Calculations on calcium bromide chloride (CaBrCl) [Cmmm, No. 65] (superlattice period 1 + 1) with LDA yield an average volume per atom of 29 A^3/atom.
Calculations on AgSTl [P4/nmm, No. 129] with rev-vdW-DF2 yield an average volume per atom of 23 A^3/atom.
Calculations on Ag2AuBaPt2 [Cccm, No. 66] with r2SCAN+rVV10 yield an average volume per atom of 21 A^3/atom.
With PET-OMat-S (machine-learned potential), we obtain for C2Gd2Ir3Rh3 [R-3m, No. 166] (superlattice period 2 + 2) an average volume per atom of 15 A^3/atom.
With r2SCAN, we obtain for Ga2S2Se2Zn [Cmm2, No. 35] (superlattice period 1 + 1) an average volume per atom of 22 A^3/atom.
Calculations on CNO2Ti4 [P4/mmm, No. 123] (superlattice period 1 + 1) with r2SCAN yield an average volume per atom of 10 A^3/atom.
With r2SCAN, we obtain for Cu4InSb [F-43m, No. 216] an average volume per atom of 15 A^3/atom.
With PBEsol, we obtain for Ba2Ir3Pt [R-3m, No. 166] an average volume per atom of 20 A^3/atom.
With PBEsol, we obtain for Co3Fe3Pt2 [P21/m, No. 11] (superlattice period 2 + 2) an average volume per atom of 12 A^3/atom.
Calculations on aluminium orthovanadate (AlVO4) [Fd-3m, No. 227] with PET-MAD-S 1.6 (machine-learned potential) yield an average volume per atom of 11 A^3/atom.
With r2SCAN, we obtain for Nb2Se3 [P21/m, No. 11] an average volume per atom of 21 A^3/atom. Experiment gives Nb2Se3 (P21/m) a volume of 20.02 Å³/atom (diffraction).
With r2SCAN, we obtain for ordered Mg0.5Zn0.5SnSb2 [P2221, No. 17] (superlattice period 2 + 2) an average volume per atom of 33 A^3/atom.
Calculations on ordered AmOBr0.5Cl0.5 [P4mm, No. 99] (superlattice period 1 + 1) with r2SCAN yield an average volume per atom of 20 A^3/atom.
With r2SCAN, we obtain for CoNiSi3V [R3m, No. 160] an average volume per atom of 13 A^3/atom.
With PBEsol, we obtain for GeHfRu [Pnma, No. 62] an average volume per atom of 16 A^3/atom.
With HSE06, we obtain for CrMnAsP [P21] (2 + 2 superlattice) (remark: doubtful: it relaxed to a cell whose proportions differ from the given one's by over 8%) an average volume per atom of 17 A^3/atom.
Calculations on ordered Ba0.5Sr0.5Se0.25S0.25Te0.5 [Pmm2, No. 25] (superlattice period 1 + 1) with PET-OMat-S (machine-learned potential) yield an average volume per atom of 37 A^3/atom.
Calculations on ordered TaSi0.5Ge1.5 [Amm2, No. 38] with PET-MAD-S 1.6 (machine-learned potential) yield an average volume per atom of 16 A^3/atom.
Calculations on rock-salt SnTe [Fm-3m] with PET-OMat-S (machine-learned potential) yield an average volume per atom of 33 A^3/atom. When SnTe (Fm-3m) is measured, the volume is 31.45 Å³/atom (diffraction).
Calculations on Cr4Ga [I4/m, No. 87] with PBEsol yield an average volume per atom of 12 A^3/atom.
With r2SCAN, we obtain for ordered Ba0.75Sr0.25CaSn0.5Si0.5 [Pm, No. 6] (superlattice period 1 + 1) an average volume per atom of 35 A^3/atom.
Calculations on Rh2CoPt3 [Cmmm] with PBEsol yield an average volume per atom of 14 A^3/atom.
With HISS, we obtain for ordered PtPdNiAl0.5Ga0.5 [Pmmm, No. 47] (superlattice period 1 + 1) (remark: doubtful) an average volume per atom of 14 A^3/atom.
With PBEsol, we obtain for FeIr3 [Pm-3m, No. 221] (remark: not the ground state; doubtful) an average volume per atom of 13 A^3/atom.